{"compound": "α-O", "space_group": "#12", "experimental value": "density = 1538 kg/m³ (α)", "method": "HSE06+D3", "a [Å]": 6.052, "b-axis lattice constant [Å]": 3.431, "c lattice constant [Å]": 4.318, "ρ [g/cc]": 1.407, "average nearest-neighbor distance [Å]": 1.209, "interaxial angle β in the conventional cell [deg]": 122.6}
{"compound": "VCrIr₆", "space_group": "#123", "method": "r2SCAN", "a [Å]": 5.395, "c lattice constant [Å]": 3.818, "ρ [g/cc]": 18.77, "average nearest-neighbor distance [Å]": 2.692}
{"compound": "C8H5ClN4", "space_group": "P-1", "experimental value": "a = 3.755, b = 10.098, c = 11.314 Å (187 K, X-ray diffraction, on the paper's own axes)", "method": "r²SCAN+D3(BJ)", "a [Å]": 3.691, "b-axis lattice constant [Å]": 9.877, "c lattice constant [Å]": 11.27, "ρ [g/cc]": 1.612, "average nearest-neighbor distance [Å]": 1.218}
{"compound": "Y₄Si₅Ge", "space_group": "#12", "system": "-0.5% uniaxial deformation along [001]", "method": "r2SCAN", "a [Å]": 7.249, "b-axis lattice constant [Å]": 8.460, "c lattice constant [Å]": 7.190, "ρ [g/cc]": 4.669, "average nearest-neighbor distance [Å]": 2.679, "minimum first-shell distance around Si [Å]": 2.400}
{"compound": "CdZn2SeTe2", "space_group": "P3m1", "system": "-0.75% uniaxial strain along [11-20]", "method": "HSE06", "a [Å]": 4.333, "c lattice constant [Å]": 10.73, "ρ [g/cc]": 5.525, "average nearest-neighbor distance [Å]": 2.626, "minimum first-shell distance around Se [Å]": 2.585, "maximum distance from Se to its first-shell neighbors [Å]": 2.648}
{"compound": "Cs₄Mg₂Cd₂Sb₃As", "space_group": "#42", "system": "P = 1 GPa", "method": "r2SCAN", "a [Å]": 9.603, "b-axis lattice constant [Å]": 9.644, "c lattice constant [Å]": 17.63, "ρ [g/cc]": 5.067, "average nearest-neighbor distance [Å]": 3.131, "minimum first-shell distance around Sb [Å]": 2.916}
{"compound": "NbSn", "space_group": "#139", "method": "r2SCAN", "a [Å]": 3.462, "c lattice constant [Å]": 15.07, "ρ [g/cc]": 7.785, "average nearest-neighbor distance [Å]": 2.880, "shortest Sn nearest-neighbor distance [Å]": 2.915}
{"compound": "TaMo₃S₇Se", "space_group": "#156", "method": "r²SCAN+D3(BJ)", "a [Å]": 3.224, "c lattice constant [Å]": 24.77, "ρ [g/cc]": 5.750, "average nearest-neighbor distance [Å]": 2.428}
{"compound": "Co₃GeTe₄", "space_group": "#121", "system": "non-spin-polarized", "method": "r2SCAN", "a [Å]": 5.770, "c lattice constant [Å]": 11.52, "ρ [g/cc]": 6.580, "average nearest-neighbor distance [Å]": 2.468}
{"compound": "CaLaIr₄As₄", "space_group": "#123", "system": "+4.5% biaxial strain parallel to (001)", "method": "r2SCAN", "a [Å]": 4.226, "c lattice constant [Å]": 11.16, "ρ [g/cc]": 10.40, "average nearest-neighbor distance [Å]": 2.655, "minimum first-shell distance around Ca [Å]": 3.315, "maximum distance from Ca to its first-shell neighbors [Å]": 3.453}
{"compound": "2H-SrNiO₃", "system": "-3% uniaxial deformation along [11̄00]", "experimental value": "unstrained SrNiO3 (P63/mmc): a = 5.355, c = 4.86 Å", "method": "HSE06", "a [Å]": 5.279, "c lattice constant [Å]": 4.746, "ρ [g/cc]": 5.524, "average nearest-neighbor distance [Å]": 2.000, "minimum first-shell distance around Sr [Å]": 2.625, "maximum distance from Sr to its first-shell neighbors [Å]": 2.917}
{"compound": "LaMnPtGe₂", "space_group": "#119", "method": "PBEsol", "a [Å]": 4.210, "c lattice constant [Å]": 10.53, "ρ [g/cc]": 9.501, "average nearest-neighbor distance [Å]": 2.648, "minimum first-shell distance around Mn [Å]": 2.499, "maximum distance from Mn to its first-shell neighbors [Å]": 2.499}
{"compound": "Co₂Cu₅Al", "space_group": "#166", "system": "+1.5% uniaxial deformation along [0001]", "method": "PBEsol", "a [Å]": 2.530, "c lattice constant [Å]": 50.22, "ρ [g/cc]": 8.277, "average nearest-neighbor distance [Å]": 2.525, "minimum first-shell distance around Cu [Å]": 2.521, "maximum distance from Cu to its first-shell neighbors [Å]": 2.604}
{"compound": "Ta₂MoFe", "space_group": "#225", "method": "r2SCAN", "a [Å]": 6.265, "ρ [g/cc]": 13.87, "average nearest-neighbor distance [Å]": 2.713}
{"compound": "YbZn₂P₂", "space_group": "#164", "experimental value": "a = 4.035, c = 6.744 Å (diffraction)", "method": "PBEsol", "a [Å]": 3.980, "ρ [g/cc]": 6.813, "average nearest-neighbor distance [Å]": 2.487}
{"compound": "TaNbMn₂Ni₄", "space_group": "#123", "system": "+1% uniaxial deformation along [001]", "method": "r2SCAN", "a [Å]": 3.672, "c lattice constant [Å]": 7.572, "ρ [g/cc]": 10.06, "average nearest-neighbor distance [Å]": 2.596, "minimum first-shell distance around Ni [Å]": 2.596, "maximum distance from Ni to its first-shell neighbors [Å]": 2.646}